With HSE06, we obtain for Mo1 Pt2 (I4/mmm) (remark: doubtful: it includes the strain energy of another functional's geometry) a ΔE_f of -0.3 eV atom⁻¹.
Calculations on Al1 Be1 In1 S1 Se3 (P1) with HSE06 yield a ΔE_f of -0.9 eV atom⁻¹.
With HSE06, we obtain for zinc-blende GaSb (F-43m) ([110], [001] shear strain component = +1.5%) a calculated band gap of 0.7 eV. Measurements on unstrained GaSb (sphalerite, F-43m) find a band gap of 0.7 eV.
With r²SCAN, we obtain for CaMg6Sc (P-6m2) (on the lattice of CaMg6Y) a density of states within about 0.2 eV of the Fermi energy of 0.738 states/eV per atom.
Calculations on Cu1 Pt1 Sc1 Sn1 (F-43m) with r2SCAN+rVV10 yield a volume of 17 Å³/atom.
With HSE12s, we obtain for Al2 Cd2 Se5 (P-3m1) (at the lattice parameters of Mg2Al2Se5) a calculated band gap of 1.5 eV.
Calculations on B2 YZn (Pm-3m) (0.5 GPa) with GGA-PBEsol yield a lattice parameter along the a axis of 3.511 angstrom, a volumetric mass density of 5.920 g/cm^3, an average distance from each atom to its closest neighbor of 3.041 angstrom, a shortest Zn nearest-neighbour distance of 3.041 angstrom, a longest center-to-vertex distance in the Zn coordination polyhedron of 3.041 angstrom and a change in cell volume of -0.757 %. As measured, YZn (Pm-3m) at ambient pressure has a = 3.56 Å (diffraction).
Calculations on Ba1 I1 Na1 O6 Sr1 (F-43m) with HLE17 yield a m_e* of 0.63 m₀.